{"compound": "cubic ScPb2SbO6", "space_group": "Fm-3m", "method": "SevenNet-0 (machine-learned potential)", "lowest zone-centre optic mode frequency (negative when imaginary) [1/cm]": -131.3}
{"compound": "trigonal Y2CdSe4", "space_group": "P3m1", "system": "P3m1 order with 25% unlike pairs", "method": "PBE", "remark": "doubtful: it includes the strain energy of another functional's geometry", "total energy with respect to the P-6m2-ordered phase [meV per atom]": 77.84}
{"compound": "orthorhombic ordered NiGe0.5Si0.5", "space_group": "Pmn2_1", "method": "PBE", "near-Fermi-level density of states (DOS, window half-width ≈ 0.2 eV) [states/eV per atom]": 0.261}
{"compound": "rhombohedral MgNiTi2O6", "space_group": "R3", "system": "+2% biaxial strain in the (0001) plane", "method": "r2SCAN", "theoretical band gap [eV]": 2.45}
{"compound": "Al2AsP", "space_group": "R-3m", "method": "MACE-MPA-0 (machine-learned potential)", "volume [Å³ per atom]": 17.2}
{"compound": "monoclinic Cd4SSe2Te", "space_group": "Pm", "system": "+0.75% biaxial strain in the (010) plane", "method": "PBEsol", "lattice parameter a [Å]": 7.108, "lattice constant b [Å]": 4.293, "lattice parameter c [Å]": 7.550, "crystal density [g cm⁻³]": 5.530, "⟨dNN⟩ [Å]": 2.607, "minimum distance from Te to its nearest neighbors [Å]": 2.771}
{"compound": "orthorhombic Mn3Co2NiPb6", "space_group": "Cmmm", "method": "PBEsol", "volume [Å³ per atom]": 18.8}
{"compound": "rhombohedral CoCu", "space_group": "R-3m", "method": "MEAM (force field)", "C44 [GPa]": 56.79, "VRH Poisson's ratio": 0.347, "longitudinal sound velocity vl (polycrystalline) [km s⁻¹]": 5.719, "vt (polycrystal) [km s⁻¹]": 2.766, "θD from the mean sound velocity [K]": 408.8}
{"compound": "CoAu2Cu", "space_group": "C2/m", "method": "r2SCAN", "magnetic moment per atom [μ_B/atom]": 0.50}
{"compound": "L12 Ni3Fe", "space_group": "Pm-3m", "system": "-1.2% biaxial strain in the (001) plane", "experiment": "unstrained Ni3Fe (Pm-3m): ordered moment = 3 μB (for Fe, ordered alloy, approximate value, neutron scattering)", "method": "PBE", "near-Fermi-level density of states (DOS, window half-width ≈ 0.2 eV) [states/eV per atom]": 0.729, "average vF [10⁵ m/s]": 3.295, "electron spin polarization in an energy window around EF [%]": -59.27, "maximum local spin moment [Bohr magnetons]": 2.849}
{"compound": "cubic Ca2HgSb", "space_group": "Fm-3m", "system": "+2% biaxial strain in the (111) plane", "method": "LDA", "near-Fermi-level density of states (DOS, window half-width ≈ 0.2 eV) [states/eV per atom]": 0.723, "average vF [10⁵ m/s]": 5.658, "average in-plane normal stress (+ tensile, − compressive) [GPa]": 1.673}
{"compound": "hexagonal Mg2Bi", "space_group": "P6/mmm", "method": "PBEsol", "K0 [GPa]": 40}
{"compound": "hexagonal InBNAs", "space_group": "P-6m2", "method": "PBE+D3(BJ)", "lowest zone-centre optic mode frequency (negative when imaginary) [1/cm]": -112.0}
{"compound": "tetragonal BaPbSn2O6", "space_group": "P4/mmm", "system": "+1% uniaxial strain along [001]", "method": "WC", "remark": "doubtful", "mh* (harmonic average over directions) [m_0]": 1.496}
{"compound": "monoclinic TiRuNi2Si8", "space_group": "P2/m", "method": "PET-OMat-S (machine-learned potential)", "G_Hill [GPa]": 54.16, "VRH-averaged elastic modulus E [GPa]": 143.6, "VRH Poisson's ratio": 0.326, "longitudinal sound velocity vl (polycrystalline) [km s⁻¹]": 6.700, "vt (polycrystal) [km s⁻¹]": 3.406, "θD from the mean sound velocity [K]": 465.4}
{"compound": "orthorhombic ordered Hf0.25Zr0.75O2", "space_group": "C222", "system": "+2.25% biaxial strain in the (001) plane", "method": "HSE06", "theoretical band gap [eV]": 5.59}
{"compound": "WVSSe3", "system": "atomically thin sheet", "method": "PBE", "remark": "doubtful", "E_vac − EF [eV]": 5.22}
{"compound": "hexagonal NiPt", "space_group": "P-6m2", "system": "+3.6% uniaxial strain along [0001]", "experiment": "unstrained Ni0.5Pt0.5 (alloy, Fm-3m): ordered moment = 0.28 μB (for Ni, magnetic diffuse neutron scattering)", "method": "vdW-DF-C09", "near-Fermi-level density of states (DOS, window half-width ≈ 0.2 eV) [states/eV per atom]": 1.830, "average vF [10⁵ m/s]": 2.480, "electron spin polarization in an energy window around EF [%]": -76.40, "maximum local spin moment [Bohr magnetons]": 0.801, "applied uniaxial stress (σ > 0 for tension) [GPa]": 9.404}
{"compound": "SrNiSi2O6", "space_group": "C2/c", "method": "PET-OMat-S (machine-learned potential)", "volume [Å³ per atom]": 11.8}
{"compound": "orthorhombic Ca3PbF8", "space_group": "Cmmm", "system": "-1.5% biaxial strain in the (001) plane", "method": "PBEsol", "theoretical Eg (direct) [eV]": 5.107}
{"compound": "orthorhombic PtPdSi2", "space_group": "Pmn2_1", "method": "PET-OMat-S (machine-learned potential)", "G_Hill [GPa]": 64.90, "VRH-averaged elastic modulus E [GPa]": 171.2, "VRH Poisson's ratio": 0.319, "longitudinal sound velocity vl (polycrystalline) [km s⁻¹]": 5.001, "vt (polycrystal) [km s⁻¹]": 2.579, "θD from the mean sound velocity [K]": 346.9}
{"compound": "ε-Bi2O3", "space_group": "Pccn", "experiment": "Bi2O3 (P21/c): formation enthalpy = -138 kcal/mol (298 K)", "method": "SevenNet-0+D3(BJ) (machine-learned potential)", "ΔEf [eV/atom]": -1.29}
{"compound": "monoclinic Pb3HgSe4", "space_group": "Pm", "method": "PBEsol", "ΔEf [eV/atom]": -0.31}
{"compound": "hexagonal ordered CdS0.5Se0.5", "space_group": "P6_3mc", "system": "on the lattice of Hg2SSe", "method": "PET-MAD-S 1.6 (machine-learned potential)", "lowest zone-centre optic mode frequency (negative when imaginary) [1/cm]": 29.34}